Calculated properties

PBEsol gives intermetallic Nb₆WZn (space group I4/mmm) (remark: without LO-TO splitting) an ω_max(Γ) of 229 cm^-1.
PBEsol gives Cu3Sc3SiSe8 (space group P-4) (-2.4% biaxial strain in the (001) plane) (remark: without LO-TO splitting) an ω_max(Γ) of 399 cm^-1.
PBEsol predicts that CaAl₂B₂O₇ (space group R32) (remark: without LO-TO splitting) has an ω_max(Γ) of 1272 cm^-1.
r2SCAN gives SrAgZnGa (space group R3m) (remark: without LO-TO splitting) an ω_max(Γ) of 186 cm^-1.
r2SCAN predicts that Nb2Cr3Mo (space group R-3m) (-0.5% biaxial strain in the (0001) plane) (remark: without LO-TO splitting) has an ω_max(Γ) of 396 cm^-1.
As measured, unstrained PbSe (Fm-3m) has a zone-centre TO phonon of 44 cm⁻¹ (300 K). optB88-vdW predicts that rock-salt PbSe (space group Fm3̄m) (+3.6% shear, axes [001] and [110]) (remark: without LO-TO splitting) has an ω_max(Γ) of 51 cm^-1.
PET-OMat-S (machine-learned potential) predicts that the rubidium lithium bismuth antimonide Rb₄Li₂BiSb (space group Amm2) (+3% strain along [001], no Poisson relaxation) (remark: without LO-TO splitting) has an ω_max(Γ) of 391 cm^-1.
Measurements on unstrained FeSi (cubic, P213) find a highest zone-centre phonon of 466 cm⁻¹ (single crystal, 20 K, infrared reflectivity with Kramers-Kronig analysis). HSE06 gives FeSi (space group P6/mmm) (on the lattice of FeGe) (remark: without LO-TO splitting) an ω_max(Γ) of 332 cm^-1.
Stillinger-Weber (force field) gives the mercury zinc telluride HgZn₄Te₅ (space group R3m) (+3% strain along [11̄00], no Poisson relaxation) (remark: without LO-TO splitting) an ω_max(Γ) of 268 cm^-1.
PET-OMat-S+D3(BJ) (machine-learned potential) predicts that the cesium silver gold telluride Cs₂AgAuTe₂ (space group P6̄m2) (+1% uniaxial strain parallel to [0001]) (remark: without LO-TO splitting) has an ω_max(Γ) of 142 cm^-1.
rev-vdW-DF2 predicts that CdSbAs (space group P3m1) (remark: without LO-TO splitting) has an ω_max(Γ) of 150 cm^-1.
MACE-MPA-0 (machine-learned potential) predicts that TaNbWMo (space group I4/mmm) (-0.5% biaxial strain in the (001) plane) (remark: without LO-TO splitting) has an ω_max(Γ) of 232 cm^-1.
MACE-MPA-0 (machine-learned potential) gives Ga₂AlN₂Sb (space group P3m1) (remark: without LO-TO splitting) an ω_max(Γ) of 573 cm^-1.
r2SCAN gives ScTaAg8 (space group P4/m) (remark: without LO-TO splitting) an ω_max(Γ) of 215 cm^-1.
PBEsol predicts that Hf2ZrTiO8 (space group I-42m) (remark: without LO-TO splitting) has an ω_max(Γ) of 732 cm^-1.
Stillinger-Weber (force field) predicts that HgZnSSe (space group R3m) (biaxially strained by -1.5% in the (0001) plane, cell otherwise fixed) (remark: without LO-TO splitting) has an ω_max(Γ) of 436 cm^-1.